fluorite-type NiSi$_2$ by r2SCAN+rVV10 => mean atomic volume 12.9 Å^3/atom [observed: volume 13.17 Å³/atom (diffraction)]
Ca1 Cd1 Sn2 (space group P4/mmm) by optB88-vdW => mean atomic volume 26.2 Å^3/atom
tetragonal PbTiO$_3$ (space group P4mm), at 8 GPa by DFT-PBEsol => mean atomic volume 11.7 Å^3/atom [observed: PbTiO3 (P4mm) at ambient pressure: volume 12.62 Å³/atom (298 K, diffraction)]
Mg3Zn3Al4N8 (space group C2), -3% uniaxial strain along [010] by MACE-MPA-0 (machine-learned potential) => mean atomic volume 11.5 Å^3/atom
Bi1 O6 Sr2 Ta1 (space group P4/mmm) by DFT-PBE => mean atomic volume 15.6 Å^3/atom
2H-SiC (space group P6$_3$mc), at 12 GPa, started as wurtzite by PET-OMat-S (machine-learned potential) => mean atomic volume 10.0 Å^3/atom [observed: SiC (P63mc) at ambient pressure: volume 10.34 Å³/atom (diffraction)]
ordered Mg$_{0.75}$Cd$_{0.25}$O (space group Pm$\bar{3}$m), +2% biaxial strain in the (110) plane by PET-OMAD-S (machine-learned potential) => mean atomic volume 10.9 Å^3/atom
B2 Co1 Fe1 (space group Pmn2$_1$), -3% uniaxial strain along [010] by CHGNet 0.3.0 (machine-learned potential) => mean atomic volume 7.8 Å^3/atom
Sn (space group Imma) by DFT-PBEsol => mean atomic volume 26.8 Å^3/atom [observed: Sn (I41/amd): volume 27.05 Å³/atom (diffraction)]
Hf4CP4 (space group I4/mmm), -1.2% biaxial strain in the (001) plane by PET-OMat-S (machine-learned potential) => mean atomic volume 23.5 Å^3/atom
O3 Sr1 Ti1 (space group R3m) by WC (remark: doubtful) => mean atomic volume 11.9 Å^3/atom [observed: O3 Sr1 Ti1 (Pm-3m): volume 11.91 Å³/atom (diffraction)]
ordered CdSe$_{0.25}$Te$_{0.75}$ (space group P3m1), -1% biaxial strain in the (0001) plane by DFT-PBE => mean atomic volume 34.2 Å^3/atom
N4 Ta1 Ti1 W2 (space group P3m1), at 3 GPa by PET-OMAD-S (machine-learned potential) => mean atomic volume 11.8 Å^3/atom
Bi1 Cu1 O1 Se1 (space group P4/nmm), at 7.5 GPa by DFT-PBEsol => mean atomic volume 15.7 Å^3/atom
beta-Ti by DFT-PBE => mean atomic volume 17.2 Å^3/atom [observed: volume 17.68 Å³/atom (298 K, diffraction)]
Ba2 La2 Mn1 O6 (space group I4/mmm), -1.5% uniaxial strain along [110] by DFT-PBEsol => mean atomic volume 16.4 Å^3/atom